Calculated properties

NiMg3Sr4F16 [Cm] / PBE+U / magnetic moment per atom 0.08 μB/atom
spinel cadmium chromium selenide, +2% axial strain in the [111] direction / CHGNet 0.3.0 (machine-learned potential) / atomic volume 23.0 Å3/atom [observed: unstrained CdCr2Se4 (Fd-3m): volume = 22.12 Å³/atom (diffraction)]
delafossite CoPdO2 / PBEsol / atomic volume 10.1 Å3/atom
Ge3Si3N8 [R-3m] / PBE / formation energy from the elements -0.38 eV atom⁻¹
NbTa2ReSe8 [P3m1] / LDA / density of states within about 0.4 eV of the Fermi energy 0.672 states/eV per atom
Pb4SSe2Te [Pmmm] / r²SCAN / bulk elastic modulus 52 GPa
Ga2PSb [P-4m2] / optB88-vdW / lowest optical phonon frequency at Γ (imaginary shown as negative) 65.79 1/cm
calcium cyanamide [R-3m], (0001) biaxial strain, ε = +1% / GW (G0W0 from PBE) / calculated lowest direct band-gap energy E_dir 6.074 eV
SnHfPb2O6 [P4/mmm], pressure: 20 GPa / PBE0@PBE / calculated VBM–CBM gap 4.31 eV
TiZrBa2O6 [P4/mmm], (100) biaxial strain, ε = +2% / rigid-ion Morse (force field) / atomic volume 14.1 Å3/atom
GeZnSSe [P-6m2] / rev-vdW-DF2 (remark: doubtful) / c lattice constant 16.23 Å
HfVS4, sheet / PBE / magnetic moment per atom 0.17 μB/atom
Ni2Sc2N3Cl3 [P-6m2] / PBE / calculated density 3.873 g/cm3 / nearest-neighbor distance averaged over all atoms 2.149 Å / a 3.548 Å / c lattice constant 13.98 Å / mean distance between the Ni site and its first-shell neighbors 2.045 Å
Zr2HfSiO8 [Cmm2] / PBE / calculated density 6.155 g/cm3 / nearest-neighbor distance averaged over all atoms 1.939 Å / a 6.657 Å / unit-cell edge length b 6.684 Å / c lattice constant 6.269 Å / average Hf-site bond length (6 nearest neighbors) 2.085 Å
BaSrTi2O6 [Pm], +3% uniaxial strain along [100], other dimensions held / LDA+U / me* 0.87 m_0
Al3GaO6 [R-3], cell parameters taken from InAl3O6 / HSE06@PBE / calculated VBM–CBM gap 5.49 eV [observed: Al3GaO6 (alloy, R-3c): band gap = 7.88 eV (film, XPS energy-loss onset)]